When BaLaTh2Sb3Te [P4/mmm, No. 123] is calculated with r²SCAN, the bulk modulus is 59 GPa.
When La4Ir2Se [R-3m, No. 166] is calculated with optB86b-vdW, the interlayer slip barrier per unit area is 4.05 meV/Å² and the energy barrier for interlayer sliding at the more resistant gap if two exist is 4.05 meV/Å².
When the (110) surface of YNi7O12 [Im-3] is calculated with r²SCAN, the surface energy γ is 1.78 J m-2.
We ran HSE on Li3LaGdNb19O32 [P1] and found that its calculated bandgap energy is 0.83 eV.
When HfReN3 [Cmcm, No. 63] is calculated with r²SCAN, the shear modulus G is 147 GPa and the tensile modulus is 382 GPa.
When Cs3Li2CuSeS2 [Pmma] is calculated with rev-vdW-DF2, the formation energy per atom is -1.09 eV atom⁻¹.
When Cd4(BH4)I7 [P3m1, No. 156] is calculated with r²SCAN+rVV10, the calculated bandgap energy is 2.82 eV.
We ran r²SCAN on Ni2CoGa [I4/mmm, No. 139] and found that its net magnetization is 0.56 μB/atom.
When Li8Sr3Ca3CuP3N12 [P21, No. 4] is calculated with HSE, the volume per atom is 12.3 Å³ per atom.
We ran GW (G0W0 from r²SCAN) on CaO2 [Pa-3] and found that its calculated bandgap energy is 7.05 eV.
When K2Mo2O7 [C2/m] is calculated with r²SCAN, the net magnetization is 0.00 μB/atom.
We ran r²SCAN on Ti4GaGe [P-6m2, No. 187] and found that its shear modulus G is 81 GPa and its tensile modulus is 201 GPa.
When MgPt5Si [P4/mmm, No. 123] is calculated with r²SCAN, the net magnetization is 0.00 μB/atom.
We ran r²SCAN on NaNi2SnTe2 [P63/mmc] and found that its volume per atom is 22.4 Å³ per atom.
We ran r²SCAN on CsOs12Si10Sb2 [P4/mmm, No. 123] and found that its net magnetization is 0.00 μB/atom.
We ran r²SCAN on the (211) face of ringwoodite (magnesium orthosilicate) and found that its surface energy γ is 1.75 J m-2.
We ran HSEsol on In3TaO7 [P-1] and found that its volume per atom is 11.9 Å³ per atom.
When the (001) surface of CsCdInS3 [C2/c] is calculated with r²SCAN+rVV10, the surface energy γ is 0.30 J m-2.
When ScZrCo2Si2 [Pmc21] is calculated with r²SCAN, the net magnetization is 0.00 μB/atom.
As measured, BeGeN2 (Pmc21) has a band gap of 4.9 eV (powder, diffuse reflectance). When BeGeN2 [I-42d] is calculated with HSE, the calculated smallest direct band-gap energy Eg,dir is 4.52 eV.
When rubidium perchlorate [Pnma, No. 62] is calculated with HSE, the calculated smallest direct band-gap energy Eg,dir is 8.02 eV.
When a neutral tellurium vacancy (VTe) in In2TeS4 [I4/m, No. 87] (in the tellurium-rich limit) is calculated with r²SCAN+rVV10, the defect formation energy is 1.93 eV.
We ran r²SCAN on YMg7 [Cmcm, No. 63] (ISPIN = 1) and found that its volume per atom is 23.7 Å³ per atom.
When MgBe2F6 [C2, No. 5] is calculated with r²SCAN, the formation energy per atom is -3.55 eV atom⁻¹.